First-principles data

According to r2SCAN+D3(BJ)-ATM, Cu$_2$SnSTe$_2$ in Cmc2$_1$ has an average volume per atom of 25.2 Å³/atom.
According to PET-OMAD-S+D3(BJ) (machine-learned potential), β-InSe (-0.5% uniaxial strain along [11-20]) has an average volume per atom of 27.4 Å³/atom.
According to N12, HfZr2TaN4 in P3m1 has an average volume per atom of 11.2 Å³/atom.
In experiments on LiTaO3 (R3c) at ambient pressure, the volume is 10.57 Å³/atom (293 K, diffraction). According to DFT-PBEsol, ferroelectric LiTaO$_3$ in R3c (at 15 GPa) has an average volume per atom of 9.5 Å³/atom.